Within GGA-PBE, rock-salt yttrium monoarsenide (Fm-3m, #225) is found to have a volume of 24.7 Å³/atom. Measurements on it find a volume of 24.21 Å³/atom (diffraction). Within PET-OMat-S (machine-learned potential), LaTh2Ir3Cd3 (Amm2) is found to have a volume of 23.0 Å³/atom. Ga2AsN (P-4m2) was studied in GGA-PBEsol, where its volume equals 16.4 Å³/atom. Within GGA-PBEsol, S2 Se3 Te1 Zn6 (C2, #5) is found to have a volume of 22.1 Å³/atom.